Calculated properties

crystal	space group	case	theory	remark	result	observed
Sr2InNbO6	Fm-3m	-	vdW-DF2	-	computed minimum vertical band gap 3.543 eV	-
orthorhombic Ga5P3Se3	Pmm2, orthorhombic	-	SCAN+rVV10	-	enthalpy of formation -0.52 eV atom⁻¹	-
rhombohedral La-Au-Pd compound LaAuPd2	R3m, rhombohedral	-	PBEsol	-	mean atomic volume 20.9 Å³/atom	-
HfWS2Se2	C2/m	-	rVV10	without LO-TO splitting	ω_max(Γ) 316 cm^-1	-
tetragonal Au-Cu-In compound AuCuIn4	I422, tetragonal	-	PET-OMat-S (machine-learned potential)	-	bulk modulus 61 GPa	-
orthorhombic Zn2GeO4	Imma, orthorhombic	constrained to the Zn2ZrO4 lattice	r2SCAN	without LO-TO splitting	ω_max(Γ) 597 cm^-1	unstrained Zn2GeO4 (R-3): highest zone-centre phonon = 802 cm⁻¹ (micro-Raman)
monoclinic K2CN2	C2/m, monoclinic	-	RS-DDH	-	computed bandgap 6.03 eV	-
tetragonal tantalum ruthenium silicide TaRu5Si4	P4/mmm, tetragonal	-	HSE06	-	mean atomic volume 12.8 Å³/atom	-
orthorhombic Ag-Cu compound AgCu3	Pmmm, orthorhombic	-	PET-OMAD-S (machine-learned potential)	-	bulk modulus 143 GPa	-
CaZn2Si2	I4/mmm	-	LDA	-	mean atomic volume 17.0 Å³/atom	-
BaMgGa2Al	I-4m2	-	HSE06	-	computed bandgap 0.00 eV	-
hexagonal MoP	-	shear strain of +2.25% between the [11-20] and [1-100] directions	r2SCAN+D3(BJ)-ATM	-	DOS near E_F (about ±0.2 eV) 0.370 states/eV per atom; Fermi-surface average of v_F 6.419 10⁵ m/s; intraband plasma frequency ω_p (isotropic average) 5.535 eV; product of resistivity and electron mean free path, averaged over directions 11.39 10⁻¹⁶ Ω m²; strain energy 2.748 meV/atom; shearing stress 2.718 GPa	-